Simulation summary

According to DFT (r2SCAN), ordered Cu₂CdSi₀.₅Ge₀.₅S₄ in Pm has a volume of 19 Å³/atom.
According to DFT (r2SCAN), stannite Cu₂CdSnTe₄ (+2.25% axial strain in the [100] direction) has an energy relative to the unstrained cell of 1.715 meV/atom and a uniaxial stress, positive in tension of 0.827 GPa.
According to PET-OMAD-S (machine-learned potential), GaB₂As₂Sb in Imm2 has a volume of 18 Å³/atom.
According to SevenNet-0 (machine-learned potential), MgAl₂GeN₄ in I4̄2m has a bulk modulus of 170 GPa.
At the MACE-MPA-0 (machine-learned potential) level, Ba₃MgO₄ in R3̄c shows a formation energy of -2.5 eV/atom.
In the lab, Sb2S2Se (alloy, Pnma) shows a band gap of 1.42 eV (film, optical transmission). According to PBE0-1/3, Sb₂S₂Se in R3̄m ((0001)-plane biaxial strain: -2.25%, cell clamped out of plane) has a calculated band gap of 1.8 eV.
According to MACE-MPA-0 (machine-learned potential), KInO₂ in R3̄m has a volume of 15 Å³/atom.
At the optB88-vdW level, NaLiH2Se2 in P1 (remark: doubtful: it includes the strain energy of another functional's geometry) shows an energy of mixing from LiHSe and NaHSe in the Cc structure of -3.369 meV/atom.
According to hybrid DFT (HSE06), Ag₂CuPS₄ in I4̄ has a calculated smallest direct gap of 2.519 eV and a hole mass (harmonic mean over directions) of 0.837 m_e.
At the hybrid DFT (HSE06) level, SrO₃ in Aea2 (+1.5% shear deformation between [100] and [010]) shows a calculated band gap of 4.4 eV.
According to DFT-PBEsol, ordered InAs₀.₅P₀.₂₅Sb₀.₂₅ in I4̄ ((001)-plane biaxial strain: +1%) has a volume of 29 Å³/atom.
According to optB86b-vdW, NiPt₂Cu₂Ga in P2/m (remark: doubtful: it includes the strain energy of another functional's geometry) has an energy of mixing from Ni3Cu2Ga and Pt3Cu2Ga in the Cmmm structure of -18.51 meV/atom.
In experiments on unstrained Al2O3 (θ, C2/m), the band gap is 7.4 eV. At the MS-B86bl level, theta-Al2O3 in C2/m (-1.5% uniaxial strain along [010]) shows a calculated band gap of 5.1 eV.
At the r2SCAN+rVV10 level, Fe₅Ge in Cmmm shows a calculated band gap of 0.0 eV.
According to PET-OMat-S (machine-learned potential), ZrAl3-type Pd₃In (+1% axial strain in the [001] direction) has a lowest optical phonon at the zone centre (negative if imaginary) of 93.23 cm⁻¹.
According to DFT (r2SCAN), ordered Cs₀.₅Na₀.₅MgAs₀.₇₅P₀.₂₅ in I4mm (pressure: 8 GPa) has a lowest optical phonon at the zone centre (negative if imaginary) of 63.36 cm⁻¹, a mean electronic relative permittivity of 6.496 and a long-wavelength refractive index (mean over directions) of 2.549.